compound, space group, system, lab value, method, remark, cell volume per atom [A^3/atom]
KCs2P, Fm-3m, -, -, optPBE-vdW, -, 39.6
TaMoGa, I4mm, -, -, DFT (LDA), -, 15.5
CdZn3S3Te, P3m1, -0.75% uniaxial strain along [1-100], -, Stillinger-Weber (force field), -, 23.2
KNaTiF6, P312, +3% biaxial strain in the (10-10) plane, -, DFT (PBEsol), -, 17.2
ScMnAu4, P4/mmm, -, -, hybrid DFT (HSE06), -, 17.8
Hf6PtAl2, P-62m, at 6 GPa, -, OFR2, -, 18.9
Sc3InO, Pm-3m, -, -, BEEF-vdW, -, 17.8
VWAl, Cmcm, -, -, hybrid DFT (HSE06), -, 14.4
Ti2SSe2Te, P3m1, -, -, rev-vdW-DF2, -, 22.2
Cd4Mg2Se5Te, Cm, -, -, DFT (r2SCAN), -, 29.1
Pd2B, C2/m, -, Pd2B (Pnnm): volume = 12.47 Å³/atom (diffraction), DFT (PBEsol), -, 11.7
CdHf3N4, Pm-3m, -, -, DFT (LDA), -, 11.5
β-As2Te3, R-3m, -3% uniaxial strain along [0001], unstrained As2Te3 (C2/m): volume = 28.47 Å³/atom (diffraction), rVV10, -, 29.1
MoCu4, R-3m, -, -, MACE-MPA-0 (machine-learned potential), -, 12.9
BeHgZn3S5, R3m, -, -, DFT (PBEsol), -, 19.3
HfPtSSe3, P3m1, +3% biaxial strain in the (0001) plane, -, HSE06+D3, -, 23.6
TiFeIrIn, F-43m, -, -, DFT (r2SCAN), -, 14.7
Li2CdSnS4, I-42m, +3% biaxial strain in the (001) plane, "unstrained Li2CdSnS4 (Pmn21): volume = 22.48 Å³/atom (296 K, diffraction)", PBEsol+D3(BJ), -, 21.6
ordered LaSe0.25S0.75At, Cm, -, -, PET-MAD-S 1.6+D3(BJ) (machine-learned potential), -, 36.9
inverse perovskite Sc3InN, -, -1% uniaxial strain along [111], unstrained Sc3InN (Pm-3m): volume = 17.60 Å³/atom (diffraction), PET-MAD-S 1.6 (machine-learned potential), -, 17.6
Ag3P, Pmmn, -, -, MACE-MPA-0 (machine-learned potential), -, 17.4
TiAuB, P-3m1, -, -, r²SCAN+rVV10, -, 12.9
LaCoNiP2, I-4m2, -1% biaxial strain in the (001) plane, -, HSE12, doubtful: it relaxed to a cell whose proportions differ from the given one's by over 8%, 15.9
TiNbO4, I-4m2, -, -, hybrid DFT (HSE06), -, 12.4